How well do first-principles methods describe NaCl-type LuS?

Volume: expt.: 18.82 Å³/atom (diffraction); 19.12 Å³/atom (diffraction); 19.21 Å³/atom (diffraction) | calculated: PBE+D3(BJ) 18.62 Å³/atom; WC 18.82 Å³/atom; MACE-MPA-0 (machine-learned potential) 19.72 Å³/atom; rSCAN 19.26 Å³/atom; DFT-LDA 18.19 Å³/atom; HSE 19.43 Å³/atom; PBEsol+D3(BJ) 18.14 Å³/atom; r²SCAN 19.26 Å³/atom; GGA-PBEsol 18.69 Å³/atom; revTPSS 19.12 Å³/atom; GGA-PBE 19.51 Å³/atom; SevenNet-l3i5 (machine-learned potential) 19.49 Å³/atom; vdW-DF-cx 18.99 Å³/atom; SOGGA 18.56 Å³/atom
Lattice constant a: expt.: 5.356 Å (diffraction); 5.355 Å (NaCl type, 298 K); 5.35 Å (cubic); 5.32 Å (diffraction) | calculated: GGA-PBE 5.384 Å; r²SCAN 5.36 Å; GGA-PBEsol 5.307 Å
Formation energy: expt.: -416.6 kJ/mol, or -2.159 eV/atom (formation enthalpy, powder, 298 K, Knudsen effusion mass spectrometry with Gibbs-Duhem integration) | calculated: r2SCAN+D3(BJ) -2.234 eV/atom; PW91 -1.939 eV/atom; PET-MAD-S 1.6 (machine-learned potential) -2.168 eV/atom; PET-OMat-S (machine-learned potential) -1.874 eV/atom; GGA-PBEsol -2.011 eV/atom; PBE+D3 -2.015 eV/atom; RPBE -1.739 eV/atom; MACE-MPA-0 (machine-learned potential) -1.882 eV/atom; r2SCAN+rVV10 -2.12 eV/atom; r2SCAN+D4 -2.213 eV/atom; WC -2.052 eV/atom; GGA-PBE -1.816 eV/atom; PBE+D3(BJ) -2.084 eV/atom; r²SCAN -2.068 eV/atom